First-principles data

Formula & Symmetry & System & Method & Result & experimental value \\
\hline
Si3C & R3m & -1.5% uniaxial strain along [1-100] & DFT-PBE & lattice parameter along the a axis 3.369 Å; cell length c 17.79 Å; mass density 2.722 g/cm³; nearest-neighbor distance averaged over all atoms 2.024 Å; minimum first-shell distance around Si 1.917 Å; distance from Si to its farthest first-shell neighbor 2.350 Å & - \\
ordered Ta$_{0.5}$Nb$_{0.5}$C & R$\bar{3}$m, no. 166 & -0.5% biaxial strain in the (0001) plane & DFT (LDA) & lattice parameter along the a axis 3.114 Å; cell length c 15.41 Å; mass density 11.47 g/cm³; nearest-neighbor distance averaged over all atoms 2.205 Å; minimum first-shell distance around Ta 2.201 Å; distance from Ta to its farthest first-shell neighbor 2.201 Å & - \\
Mn4CoGeC2 & Fmm2 & - & DFT-PBE & lattice parameter along the a axis 7.940 Å; unit cell dimension b 7.994 Å; cell length c 9.814 Å & - \\
PdSeS & Pca2$_{1}$, no. 29 & +1.5% biaxial strain in the (010) plane & rev-vdW-DF2 & lattice parameter along the a axis 5.770 Å; unit cell dimension b 7.102 Å; cell length c 5.859 Å; mass density 6.016 g/cm³; nearest-neighbor distance averaged over all atoms 2.310 Å; minimum first-shell distance around S 2.274 Å & - \\
Ni$_{3}$PdPt$_{4}$Si$_{8}$ & Pm, no. 6 & - & DFT (LDA) & lattice parameter along the a axis 5.393 Å; unit cell dimension b 3.455 Å; cell length c 11.61 Å; mass density 9.881 g/cm³; nearest-neighbor distance averaged over all atoms 2.335 Å; conventional-cell β 90.21 ° & - \\
Dy2Pt2Ni3Sn3 & Ibam & - & DFT-PBE & lattice parameter along the a axis 11.41 Å; unit cell dimension b 11.44 Å; cell length c 5.963 Å & - \\
ordered Ta$_{0.25}$Nb$_{0.75}$S$_{2}$ & P2/m, no. 10 & -1.5% biaxial strain in the (001) plane & DFT-PBEsol & lattice parameter along the a axis 6.118 Å; unit cell dimension b 3.244 Å; cell length c 11.26 Å; mass density 5.322 g/cm³; nearest-neighbor distance averaged over all atoms 2.412 Å; minimum first-shell distance around Nb 2.412 Å & - \\
CrB-type vanadium monoboride & - & -0.75% biaxial strain in the (001) plane & DFT-PBE & lattice parameter along the a axis 3.023 Å; unit cell dimension b 7.976 Å; cell length c 2.975 Å; mass density 5.719 g/cm³; nearest-neighbor distance averaged over all atoms 2.008 Å; minimum first-shell distance around V 2.227 Å & VB (Cmcm): a = 3.059, b = 8.046, c = 2.971 Å (polycrystal, X-ray diffraction, on the paper's own axes); unstrained VB (Cmcm): density 5.6 g/cm³ (specific gravity) \\
RuCo2Ni2Si10 & R3m & -3% uniaxial strain along [1-100] & DFT-PBEsol & lattice parameter along the a axis 3.710 Å; cell length c 47.88 Å; mass density 5.271 g/cm³; nearest-neighbor distance averaged over all atoms 2.290 Å; minimum first-shell distance around Co 2.262 Å; distance from Co to its farthest first-shell neighbor 2.334 Å & - \\
Ti2PdZn & P4/mmm & +2% biaxial strain in the (001) plane & DFT-PBEsol & lattice parameter along the a axis 3.263 Å; cell length c 5.717 Å; mass density 7.298 g/cm³; nearest-neighbor distance averaged over all atoms 2.710 Å; minimum first-shell distance around Zn 2.707 Å; distance from Zn to its farthest first-shell neighbor 3.263 Å & - \\
Cu$_{2}$C & Pnnm, no. 58 & - & DFT-PBEsol & lattice parameter along the a axis 4.126 Å; unit cell dimension b 4.684 Å; cell length c 3.268 Å; mass density 7.316 g/cm³; nearest-neighbor distance averaged over all atoms 1.952 Å & - \\
FeLi$_{6}$B$_{4}$O$_{10}$ & P$\bar{1}$, no. 2 & - & PBE+U & lattice parameter along the a axis 3.331 Å; unit cell dimension b 6.719 Å; cell length c 9.337 Å & - \\
CoPtSi2 & Pmc21 & +1.5% biaxial strain in the (001) plane & DFT-PBEsol & lattice parameter along the a axis 3.424 Å; unit cell dimension b 5.995 Å; cell length c 5.216 Å; mass density 9.623 g/cm³; nearest-neighbor distance averaged over all atoms 2.308 Å; minimum first-shell distance around Si 2.278 Å & - \\
TiGe$_{2}$O$_{6}$ & C222, no. 21 & - & DFT-PBE & lattice parameter along the a axis 5.474 Å; unit cell dimension b 9.847 Å; cell length c 6.115 Å; mass density 2.913 g/cm³; nearest-neighbor distance averaged over all atoms 1.773 Å & - \\
orthorhombic Cd8SSeTe6 & #25 & +0.5% (100) biaxial strain & DFT-PBE & lattice parameter along the a axis 4.550 Å; unit cell dimension b 18.40 Å; cell length c 6.468 Å; mass density 5.447 g/cm³; nearest-neighbor distance averaged over all atoms 2.749 Å; minimum first-shell distance around Se 2.705 Å & - \\
Si$_{4}$Ge$_{3}$C & P$\bar{4}$3m, no. 215 & -1% uniaxial strain along [111] & DFT-PBE & lattice parameter along the a axis 5.288 Å; mass density 3.845 g/cm³; nearest-neighbor distance averaged over all atoms 2.160 Å; minimum first-shell distance around C 2.020 Å; distance from C to its farthest first-shell neighbor 2.032 Å; average transverse strain 0.181 % & - \\